First-principles data

TlCl in Fm-3m | PET-OMat-S (machine-learned potential) | longitudinal wave velocity of the polycrystalline aggregate: 2.233 km/s | transverse acoustic velocity vT in polycrystalline form: 1.108 km/s | θD from elastic constants: 113.5 K; vs experiment: TlCl (CsCl type, Pm-3m): longitudinal speed of sound 2.271 km/s (298 K, Hill average from single-crystal constants, ultrasonic pulse), transverse speed of sound 1.147 km/s (300 K, Hill average from single-crystal constants, ultrasonic pulse), Debye temperature 125.6 K (300 K, from elastic constants, Hill average from single-crystal constants)
table salt | MACE-MPA-0 (machine-learned potential) | longitudinal wave velocity of the polycrystalline aggregate: 4.347 km/s | transverse acoustic velocity vT in polycrystalline form: 2.588 km/s | θD from elastic constants: 298.6 K; vs experiment: longitudinal speed of sound 4.536 km/s (295 K, Voigt-Reuss-Hill average of measured elastic constants), transverse speed of sound 2.58 km/s (298 K, isotropic medium value), Debye temperature 281 K (representative value)
niobium monoxide in Pm-3m | PET-OMat-S (machine-learned potential) | longitudinal wave velocity of the polycrystalline aggregate: 7.634 km/s | transverse acoustic velocity vT in polycrystalline form: 4.229 km/s | θD from elastic constants: 597.9 K; vs experiment: Debye temperature 657 K (ordered defect NaCl, calorimetric, extrapolated to 0 K)
SnOS in P213 | MACE-MPA-0 (machine-learned potential) | longitudinal wave velocity of the polycrystalline aggregate: 4.198 km/s | transverse acoustic velocity vT in polycrystalline form: 1.340 km/s | θD from elastic constants: 180.4 K
CuSc in Pm-3m, fixed ScAg cell | SevenNet-0 (machine-learned potential) | longitudinal wave velocity of the polycrystalline aggregate: 3.829 km/s | transverse acoustic velocity vT in polycrystalline form: 1.897 km/s | θD from elastic constants: 231.8 K
cubic HfO2 in Fm-3m | DFT-PBE | longitudinal wave velocity of the polycrystalline aggregate: 6.181 km/s | transverse acoustic velocity vT in polycrystalline form: 3.269 km/s | θD from elastic constants: 488.8 K; vs experiment: HfO2 (P21/c): Debye temperature 484 K (polycrystal, from elastic constants, from sonic-resonance elastic moduli)
aluminum nitride | DFT-PBE | longitudinal wave velocity of the polycrystalline aggregate: 10.55 km/s | transverse acoustic velocity vT in polycrystalline form: 6.158 km/s | θD from elastic constants: 924.8 K; vs experiment: longitudinal speed of sound 10.72 km/s (ceramic, hot pressed, 2 um grains, 1% voids), transverse speed of sound 6.396 km/s (single crystal, average of measured single-crystal elastic constants), Debye temperature 1150 K (wurtzite)
ordered GeSe0.25S0.75 in Pm-3m | DFT-PBEsol | longitudinal wave velocity of the polycrystalline aggregate: 5.374 km/s | transverse acoustic velocity vT in polycrystalline form: 3.283 km/s | θD from elastic constants: 400.1 K
BiCuCe in F-43m | PET-OMat-S (machine-learned potential) | longitudinal wave velocity of the polycrystalline aggregate: 3.326 km/s | transverse acoustic velocity vT in polycrystalline form: 1.716 km/s | θD from elastic constants: 193.2 K
ScN in F-43m, on the lattice of InN | PET-MAD-S 1.6 (machine-learned potential) | longitudinal wave velocity of the polycrystalline aggregate: 7.242 km/s | transverse acoustic velocity vT in polycrystalline form: 3.909 km/s | θD from elastic constants: 520.0 K; vs experiment: unstrained ScN (Fm-3m): Debye temperature 721 K
β-cobalt | DFT-PBEsol (remark: doubtful) | longitudinal wave velocity of the polycrystalline aggregate: 6.623 km/s | transverse acoustic velocity vT in polycrystalline form: 3.574 km/s | θD from elastic constants: 544.4 K; vs experiment: Debye temperature 410 K (cubic); Co (P63/mmc): longitudinal speed of sound 5.88 km/s (293 K), transverse speed of sound 3.1 km/s (293 K)
Mn2MoTi in Fm-3m | PET-OMat-S (machine-learned potential) | longitudinal wave velocity of the polycrystalline aggregate: 6.626 km/s | transverse acoustic velocity vT in polycrystalline form: 3.538 km/s | θD from elastic constants: 498.6 K
cubic SrTiO3 in Pm-3m | PET-OMat-S (machine-learned potential) | longitudinal wave velocity of the polycrystalline aggregate: 7.925 km/s | transverse acoustic velocity vT in polycrystalline form: 4.650 km/s | θD from elastic constants: 665.6 K; vs experiment: longitudinal speed of sound 8.03 km/s (perovskite structure, polycrystal), transverse speed of sound 4.78 km/s (perovskite structure, polycrystal), Debye temperature 490 K
MnAuSi in F-43m | PET-OMat-S (machine-learned potential) | longitudinal wave velocity of the polycrystalline aggregate: 3.898 km/s | transverse acoustic velocity vT in polycrystalline form: 1.672 km/s | θD from elastic constants: 214.3 K
B3 hafnium mononitride | DFT-PBEsol | longitudinal wave velocity of the polycrystalline aggregate: 5.417 km/s | transverse acoustic velocity vT in polycrystalline form: 2.816 km/s | θD from elastic constants: 386.1 K; vs experiment: HfN (NaCl type, Fm-3m): Debye temperature 291 K (298 K, diffraction, X-ray Debye-Waller factors)
PbZnAc2 in Fm-3m | PET-OMat-S (machine-learned potential) | longitudinal wave velocity of the polycrystalline aggregate: 2.422 km/s | transverse acoustic velocity vT in polycrystalline form: 1.168 km/s | θD from elastic constants: 121.3 K
cubic RbPbI3 in Pm-3m | SevenNet-l3i5 (machine-learned potential) | longitudinal wave velocity of the polycrystalline aggregate: 2.633 km/s | transverse acoustic velocity vT in polycrystalline form: 1.215 km/s | θD from elastic constants: 109.6 K
InGa2AlSb4 in P1, P1 order with 67% unlike pairs | MACE-MPA-0 (machine-learned potential) | longitudinal wave velocity of the polycrystalline aggregate: 3.914 km/s | transverse acoustic velocity vT in polycrystalline form: 2.126 km/s | θD from elastic constants: 224.0 K
zinc(II) selenide | PET-OMat-S (machine-learned potential) | longitudinal wave velocity of the polycrystalline aggregate: 4.273 km/s | transverse acoustic velocity vT in polycrystalline form: 2.338 km/s | θD from elastic constants: 270.4 K; vs experiment: longitudinal speed of sound 4.27 km/s (298 K), transverse speed of sound 2.46 km/s, Debye temperature 271 K
cubic Ag2O in Pn-3m | SevenNet-0 (machine-learned potential) | longitudinal wave velocity of the polycrystalline aggregate: 3.054 km/s | transverse acoustic velocity vT in polycrystalline form: 0.734 km/s | θD from elastic constants: 93.75 K; vs experiment: Debye temperature 90 K
Zn3Mn in Pm-3m | MACE-MPA-0 (machine-learned potential) (remark: not the ground state) | longitudinal wave velocity of the polycrystalline aggregate: 4.514 km/s | transverse acoustic velocity vT in polycrystalline form: 2.484 km/s | θD from elastic constants: 341.0 K
GaMn3 in Pm-3n | PET-OMat-S (machine-learned potential) | longitudinal wave velocity of the polycrystalline aggregate: 6.131 km/s | transverse acoustic velocity vT in polycrystalline form: 3.518 km/s | θD from elastic constants: 513.6 K
titanium in Fm-3m | PET-MAD-S 1.6 (machine-learned potential) | longitudinal wave velocity of the polycrystalline aggregate: 5.019 km/s | transverse acoustic velocity vT in polycrystalline form: 2.123 km/s | θD from elastic constants: 274.0 K; vs experiment: Ti (P63/mmc): longitudinal speed of sound 6.1 km/s (298 K), transverse speed of sound 3.12 km/s (commercially pure); Ti (phase not stated): Debye temperature 420 K (low temperature limit)
calcium hexaboride in Pm-3m | DFT (LDA) | longitudinal wave velocity of the polycrystalline aggregate: 10.34 km/s | transverse acoustic velocity vT in polycrystalline form: 5.856 km/s | θD from elastic constants: 906.4 K; vs experiment: Debye temperature 1085 K